Calculations on the potassium iron zirconium fluoride KFeZr₂F₁₁ (C2/m, #12) with PBE+U yield a V/N of 16.1 Å^3/atom.
Calculations on Ti7IrSi8 (Pm) (+0.5% biaxial strain in the (001) plane) with MACE-MPA-0 (machine-learned potential) yield a V/N of 14.6 Å^3/atom.
Calculations on the zirconium titanium oxide ZrTi₃O₈ (P4̄m2, #115) with GGA-PBEsol yield a V/N of 12.1 Å^3/atom.
With PET-OMat-S (machine-learned potential), we obtain for PtNiGeSi (Pm, #6) a V/N of 14.5 Å^3/atom.
With r²SCAN, we obtain for Sr2ZrTiO6 (I4/m) a V/N of 13.0 Å^3/atom.
Calculations on TiTa₅Ru₆ intermetallic (P2/m, #10) (at 12 GPa) with GGA-PBE yield a V/N of 15.1 Å^3/atom.
With DFT-LDA, we obtain for the cadmium zinc tin oxide CdZnSn₄O₁₀ (Amm2, #38) (-2% biaxial strain in the (010) plane) a V/N of 13.0 Å^3/atom.
With r²SCAN, we obtain for the tantalum niobium arsenide Ta₂Nb₃As₅ (C2/m, #12) a V/N of 19.0 Å^3/atom.
With PET-OMat-S (machine-learned potential), we obtain for Sr2NiOsO6 (P4/mmm) a V/N of 12.7 Å^3/atom.
Calculations on Mo₂SSe₃ (P3̄m1, #164) with GFN1-xTB (tight binding) (remark: doubtful: it relaxed to a cell whose proportions differ from the given one's by over 8%) yield a V/N of 19.7 Å^3/atom.
With GGA-PBEsol, we obtain for Mg₃ZnS₃Se (Pmm2, #25) a V/N of 22.5 Å^3/atom.
Calculations on B2 MnPd (Pm3̄m, #221) (+2% uniaxial strain along [001]) with GGA-PBEsol yield a V/N of 14.1 Å^3/atom. As measured, unstrained MnPd (Pm-3m) has a volume of 15.63 Å³/atom (diffraction).
With PBE+U, we obtain for monoclinic potassium gadolinium double tungstate a V/N of 14.2 Å^3/atom.
Calculations on HgZn₃Se₂Te₂ (Pmm2, #25) (+1% uniaxial strain along [100]) with GGA-PBEsol yield a V/N of 26.8 Å^3/atom.
Calculations on the hafnium tantalum niobium carbide HfTaNb₂C₄ (P6̄m2, #187) (-1.5% uniaxial strain along [0001]) with SevenNet-0 (machine-learned potential) yield a V/N of 13.6 Å^3/atom.
Calculations on the strontium calcium tantalum oxide SrCaTa₂O₆ (Imm2, #44) with DFT-LDA yield a V/N of 12.3 Å^3/atom.